DFT results

When InGa$_{4}$AlP$_{6}$ [P3m1, trigonal] is calculated with PBE, the m$_{e}$* is 0.19 m0.
We ran HSEsol on InN (-1% [0001] uniaxial strain) and found that its calculated bandgap energy is 0.73 eV. Experimentally, unstrained InN (wurtzite, P63mc) has a band gap of 0.7 eV (298 K, approximate).
When cubic PbTiO$_{3}$ [Pm$\bar{3}$m, cubic] is calculated with WC (remark: doubtful), the m$_{e}$* is 0.68 m0.
When alpha-SeBr (at 4 GPa) is calculated with HSE06@PBE, the calculated bandgap energy is 1.36 eV.
When CuPt-ordered In2PAs [R3m] (+1% uniaxial strain along [0001], other dimensions held) is calculated with PBEsol, the elastic strain energy is 0.893 meV per atom and the uniaxial tensile stress (negative in compression) is 1.100 GPa.
When khatyrkite (Al$_{2}$Cu) (+3% isotropic strain within the (001) plane) is calculated with PBEsol, the atomic volume is 15.2 Å³ per atom. In experiments on unstrained Al2Cu (I4/mcm), the volume is 14.96 Å³/atom (diffraction).
When ZrPdS4 [P2/m] is calculated with vdW-DF-C09, the Voigt–Reuss–Hill shear modulus is 27.86 GPa, the modulus of elasticity (Hill average) is 70.21 GPa and the Poisson's ratio (Voigt–Reuss–Hill average) is 0.260.
We ran PBE on zinc blende SiC (-1.5% [110] uniaxial strain) and found that its elastic strain energy is 3.468 meV per atom and its uniaxial tensile stress (negative in compression) is -7.061 GPa.
When Ga2SeTe2 [R-3m] is calculated with WC, the D(E) averaged from about 0.2 eV below to about 0.2 eV above E$_{F}$ is 0.486 states/eV per atom.
When Ta$_{3}$V [Cmmm, orthorhombic] (cell parameters taken from Ta$_{3}$Nb) is calculated with PBE, the calculated bandgap energy is 0.00 eV.
When Si$_{3}$Ge$_{2}$Sn [P3m1, trigonal] (-0.5% [0001] uniaxial strain) is calculated with PBE, the atomic volume is 23.8 Å³ per atom.
When NaCl-type CdSe (+2.4% [111] uniaxial strain) is calculated with LDA (VWN), the average band velocity magnitude at E$_{F}$ is 4.401 10⁵ m/s.
We ran PBEsol on Cd$_{2}$TiO$_{4}$ [Pbam, orthorhombic] and found that its m$_{e}$* is 0.26 m0.
We ran r2SCAN on NaLaTi$_{2}$O$_{6}$ [P4/mmm, tetragonal] (+1% isotropic strain within the (110) plane) and found that its elastic strain energy is 2.471 meV per atom and its average in-plane stress (σ$_{xx}$ + σ$_{yy}$)/2 (tensile > 0) is 3.616 GPa.
When PtAg$_{2}$ [Fm$\bar{3}$m, cubic] is calculated with EAM (force field), the atomic volume is 18.5 Å³ per atom.
When alpha-Ge$_{3}$N$_{4}$ is calculated with PET-OMat-S (machine-learned potential), the atomic volume is 12.8 Å³ per atom.
When PbZn$_{3}$S$_{4}$ [R3m, rhombohedral] is calculated with PBEsol, the directional harmonic mean hole mass ⟨1/m$_{h}$*⟩⁻¹ is 0.603 m0.
We ran GFN1-xTB (tight binding) on W7Nb [P-4m2] (+0.8% uniaxial strain along [100]) and found that its elastic strain energy is 2.191 meV per atom and its uniaxial tensile stress (negative in compression) is 4.832 GPa.
When vacancy-ordered double perovskite Cs$_{2}$PtI$_{6}$ is calculated with r2SCAN, the atomic volume is 43.0 Å³ per atom. As measured, Cs2PtI6 (Fm-3m) has a volume of 38.59 Å³/atom (diffraction).
We ran HSE06 on WMoSeTe3 [P3m1] (-2.4% biaxial strain in the (0001) plane, other dimensions held) and found that its calculated smallest direct gap is 1.385 eV.
When HfMoCN [P-6] is calculated with PBEsol, the formation energy is -0.73 eV atom⁻¹.
We ran PBE on HfMoP [P-62m] and found that its electronic density of states at the Fermi level N(E$_{F}$) is 0.388 states/eV per atom.
We ran EAM (force field) on Fe$_{2}$Ni [Cmme, orthorhombic] and found that its atomic volume is 11.4 Å³ per atom.
We ran MACE-MPA-0 (machine-learned potential) on BaSrHf2O6 [Fm-3m] and found that its Voigt–Reuss–Hill shear modulus is 98.65 GPa, its modulus of elasticity (Hill average) is 246.1 GPa, its elastic modulus C$_{11}$ is 316.9 GPa, its elastic modulus C$_{12}$ is 84.77 GPa, its elastic modulus C$_{44}$ is 88.49 GPa and its Poisson's ratio (Voigt–Reuss–Hill average) is 0.247.
When Ca$_{3}$PTaO$_{7}$ [I4mm, tetragonal] is calculated with PBE+D3(BJ), the D(E) averaged from about 0.4 eV below to about 0.4 eV above E$_{F}$ is 0.060 states/eV per atom.
When zinc blende SnGe (-1.5% isotropic strain within the (001) plane) is calculated with RPBE, the calculated bandgap energy is 0.00 eV.
When MoSiC$_{2}$ [P3m1, trigonal] (38% unlike-species pairs, P3m1 ordering) is calculated with PET-MAD-S 1.6 (machine-learned potential), the elastic modulus C$_{44}$ is 60.29 GPa, the highest Gamma-point phonon wavenumber of the calculated cell is 811.6 cm-1 and the total energy with respect to the P3m1 configuration with 25% unlike-atom pairs is 68.78 meV per atom.
When In$_{3}$Br$_{2}$I [P$\bar{6}$m2, hexagonal] is calculated with SevenNet-0 (machine-learned potential), the atomic volume is 39.4 Å³ per atom.
When WMoN2 [P-3m1] is calculated with PBEsol, the D(E) averaged from about 0.2 eV below to about 0.2 eV above E$_{F}$ is 0.430 states/eV per atom and the average band velocity magnitude at E$_{F}$ is 7.470 10⁵ m/s.
When Ta4Pt3Ni9 [P-6m2] is calculated with PBE, the largest atomic spin magnetic moment is 0.000 Bohr magnetons.
We ran LDA on rutile TiO2 [P42/mnm] (+4.5% uniaxial strain along [110]) and found that its atomic volume is 10.5 Å³ per atom. When unstrained TiO2 (P42/mnm) is measured, the volume is 10.41 Å³/atom (diffraction).
We ran PBEsol on CuO$_{2}$ [Fd$\bar{3}$m, cubic] (+1% isotropic strain within the (001) plane) and found that its net magnetic moment μ is 0.00 μB per atom.